| crystal | symmetry | case | theory | remark | result | experiment |
|---|---|---|---|---|---|---|
| YRh2Ge2 | I4/mmm | Si substituting for Ge, 10% Si | r²SCAN | - | electronic DOS in a window of about ±0.4 eV centered on the Fermi energy 0.449 states/eV per atom | - |
| S6TaW2 | - | isolated sheet | r²SCAN | - | electronic DOS in a window of about ±0.4 eV centered on the Fermi energy 0.318 states/eV per atom | - |
| Ag5CuSn2 | Pm | In_Sn (site 2 of 2), substituted fraction x = 1/8 | GGA-PBEsol | - | electronic DOS in a window of about ±0.4 eV centered on the Fermi energy 0.262 states/eV per atom | - |
| GeSiTi2 | Pmmm | Ga_Si, substituted fraction x = 1/8 | AM05 | - | electronic DOS in a window of about ±0.4 eV centered on the Fermi energy 0.637 states/eV per atom | - |
| Cl8CuMg3 | P2/m | - | PBE+D3(BJ) | doubtful | electronic DOS in a window of about ±0.4 eV centered on the Fermi energy 0.259 states/eV per atom; spin polarization around the Fermi energy -75.05 % | - |
| YPbPS | P4/mmm | neutral S-on-P antisite, 32-atom cell | DFT-LDA | - | electronic DOS in a window of about ±0.4 eV centered on the Fermi energy 0.123 states/eV per atom | - |
| Al2Ti | Cmmm | neutral V_Ti, calculated in a cell of 36 atoms | GGA-PBEsol | - | electronic DOS in a window of about ±0.4 eV centered on the Fermi energy 0.511 states/eV per atom | - |
| B1 NZr | - | C_N, doped with 6.25% carbon | GGA-PBE | - | electronic DOS in a window of about ±0.4 eV centered on the Fermi energy 0.321 states/eV per atom | - |
| Hf3N4Zr | Pm-3m | S_N (next to 4 Hf and 2 Zr), substituted fraction x = 1/16 | r²SCAN | - | electronic DOS in a window of about ±0.4 eV centered on the Fermi energy 0.299 states/eV per atom | - |
| S2SnTa | P63/mmc | neutral V_S, calculated in a cell of 32 atoms | r²SCAN | doubtful | electronic DOS in a window of about ±0.4 eV centered on the Fermi energy 0.243 states/eV per atom | - |
| GeTiY | P4/nmm | - | r²SCAN | - | electronic DOS in a window of about ±0.4 eV centered on the Fermi energy 0.911 states/eV per atom | - |
| InSbTe3 | R3m | neutral Sb interstitial, 35-atom cell | optB88-vdW | - | electronic DOS in a window of about ±0.4 eV centered on the Fermi energy 0.327 states/eV per atom | - |
| Au | Im-3m | Cu_Au, substituted fraction x = 1/32 | GGA-PBEsol | - | electronic DOS in a window of about ±0.4 eV centered on the Fermi energy 0.278 states/eV per atom | - |
| InLiO | P4/mmm | (001) biaxial strain ε_∥ = -1.5%, ordered-cell indexing | optB88-vdW | - | electronic DOS in a window of about ±0.4 eV centered on the Fermi energy 0.191 states/eV per atom | - |
| Ge2SiSn | Pmn21 | - | GGA-PBEsol | - | electronic DOS in a window of about ±0.4 eV centered on the Fermi energy 0.057 states/eV per atom | - |
| Ni | Fm-3m | - | GGA-PBE | - | electronic DOS in a window of about ±0.4 eV centered on the Fermi energy 1.470 states/eV per atom; spin polarization around the Fermi energy -70.00 %; maximum local spin moment 0.686 μ_B | ordered moment 0.6 μB (for Ni, reduced to saturation at 0 K) |